Calculated properties

With r2SCAN, we obtain for cubic Rb2KAlF6 (space group Fm-3m) a density of 3.602 g/cm^3, a mean nearest-neighbor separation of 2.137 angstrom, a unit cell dimension a of 8.650 angstrom and an average distance from the Al site to its 6 nearest neighbors of 1.815 angstrom. Measurements on it find a density of 3.554 g/cm³ (elpasolite, single crystal, 293 K, X-ray density, single-crystal X-ray diffraction) and a = 8.689 Å (elpasolite (ordered double perovskite), single crystal, 293 K, single-crystal X-ray diffraction).
With PBE+D3(BJ), we obtain for orthorhombic ScB3N4 (space group Pmm2) a density of 2.768 g/cm^3, a mean nearest-neighbor separation of 1.498 angstrom, a unit cell dimension a of 2.634 angstrom, a b lattice parameter of 5.453 angstrom, a unit cell dimension c of 5.572 angstrom and an average distance from the Sc site to its 3 nearest neighbors of 1.961 angstrom.
Calculations on trigonal GeInSb3Te7 (space group P3m1) with rev-vdW-DF2 yield a density of 6.384 g/cm^3, a mean nearest-neighbor separation of 3.007 angstrom, a unit cell dimension a of 4.299 angstrom, a unit cell dimension c of 23.50 angstrom and an average distance from the In site to its 6 nearest neighbors of 3.031 angstrom.
With rev-vdW-DF2, we obtain for orthorhombic PbCdTe2 (space group Pmn2_1) a density of 7.010 g/cm^3, a mean nearest-neighbor separation of 2.898 angstrom, a unit cell dimension a of 4.501 angstrom, a b lattice parameter of 4.674 angstrom, a unit cell dimension c of 12.95 angstrom and an average distance from the Te site to its 3 nearest neighbors of 2.984 angstrom.
With PBEsol, we obtain for GaY3N4 (space group Pm) a density of 5.219 g/cm^3, a mean nearest-neighbor separation of 2.117 angstrom, a unit cell dimension a of 5.006 angstrom, a b lattice parameter of 3.757 angstrom, a unit cell dimension c of 6.640 angstrom and a lattice parameter β (conventional cell) of 90.02 deg.
With PBEsol, we obtain for Rb (space group Im-3m) (+2% uniaxial strain along [001]) a density of 1.671 g/cm^3, a mean nearest-neighbor separation of 4.797 angstrom, a min. Rb–1NN distance of 4.797 angstrom, a maximum first-shell Rb–neighbour separation r_max of 4.797 angstrom and an average lateral strain of -1.165 %. Experiment gives unstrained Rb (bc cubic, Im-3m) a density of 1.53 g/cm³ (293 K).
With r2SCAN, we obtain for cubic perovskite lead metastannate (space group Pm-3m) a density of 9.136 g/cm^3, a mean nearest-neighbor separation of 2.209 angstrom, a unit cell dimension a of 4.081 angstrom and an average distance from the Pb site to its 12 nearest neighbors of 2.886 angstrom. In the lab, PbSnO3 (phase not stated) shows a density of 8.1 g/cm³.
Calculations on tetragonal Ag2ZnO4 (space group I4_1/amd) with PBEsol yield a density of 6.288 g/cm^3, a mean nearest-neighbor separation of 1.969 angstrom, a unit cell dimension a of 5.789 angstrom and an average distance from the Ag site to its 4 nearest neighbors of 2.000 angstrom.
Calculations on rhombohedral Pt2Cd3Sn (space group R3m) with PBE yield a density of 10.45 g/cm^3, a mean nearest-neighbor separation of 2.764 angstrom, a unit cell dimension a of 4.566 angstrom, a unit cell dimension c of 22.35 angstrom and an average distance from the Cd site to its 4 nearest neighbors of 2.814 angstrom.
Calculations on cubic ZnCd3Se4 (space group P-43m) with PBE yield a density of 5.338 g/cm^3, a mean nearest-neighbor separation of 2.567 angstrom, a unit cell dimension a of 6.069 angstrom and an average distance from the Se site to its 4 nearest neighbors of 2.630 angstrom.
Calculations on tetragonal Sn2GeSiO8 (space group I-4) with PBEsol yield a density of 6.395 g/cm^3, a mean nearest-neighbor separation of 1.787 angstrom, a unit cell dimension a of 4.757 angstrom, a unit cell dimension c of 10.70 angstrom and an average distance from the Sn site to its 8 nearest neighbors of 2.199 angstrom.
With PBEsol, we obtain for GeZr2TiO8 (space group C222) a density of 4.741 g/cm^3, a mean nearest-neighbor separation of 1.945 angstrom, a unit cell dimension a of 5.451 angstrom, a b lattice parameter of 10.16 angstrom, a unit cell dimension c of 5.451 angstrom and an average distance from the Ge site to its 6 nearest neighbors of 1.928 angstrom.